formula; space group; lab value; theory; remark; result
BaSr2CdBr8; P2/m; -; r2SCAN with spin–orbit coupling; -; "valence spin splitting 0.00 meV; valence spin splitting coefficient α 0.00 eV Å; conduction spin splitting 0.00 meV; conduction spin splitting coefficient α 0.00 eV Å"
La3Pt4In4; Immm; -; r²SCAN; metallic, and in good metals electrons carry most of the heat; "bulk over shear modulus 4.62; longitudinal sound speed 3.45 km/s; transverse sound speed 1.41 km/s; mean sound speed 1.60 km/s; Debye temperature 167 K; minimum lattice thermal conductivity 0.43 W/(m K)"
Cu2HgI3Br; Cm; -; HSE06; -; "computed least direct gap 1.69 eV; computed band gap with spin-orbit coupling 1.51 eV; computed least direct gap with spin-orbit coupling 1.51 eV"
TiRuO4; Cmmm; -; r²SCAN; -; "bulk over shear modulus 2.30; longitudinal sound speed 8.45 km/s; transverse sound speed 4.43 km/s; mean sound speed 4.96 km/s; Debye temperature 673 K; minimum lattice thermal conductivity 2.0 W/(m K)"
Ni5GeO4(BO3)2; Pmc2_1; -; r2SCAN+U; -; hole mass (along a) 1.1 m_e
BaNpNbO6; P-31c; -; r²SCAN; -; magnetisation 0.15 T
C14H14Cl2N2O4Zn; C2/c; -; r2SCAN+rVV10; -; distance to the next valence band 0.00 eV
La2MgAs2; P4/mbm; -; r2SCAN+rVV10; -; states at the Fermi level 0.12 per eV per atom
Sc2RhSi3; P6_3/mmc; -; r²SCAN; -; "mean Bader charge (Sc) 1.61 e; mean Bader charge (Rh) -1.63 e; mean Bader charge (Si) -0.53 e"
Li2MnP2O7; P2_1/c; volume = 11.08 Å³/atom (295 K, diffraction); r2SCAN+U; -; volume 11.1 Å³/atom
RuCu2Al3; P4/mmm; -; r²SCAN; -; states at the Fermi level 0.17 per eV per atom
Nd2RhSi3; P6/mmm; -; r²SCAN; -; "nearest neighbours (Rh–Si) 2.36 Å; nearest neighbours (Nd–Si) 3.18 Å"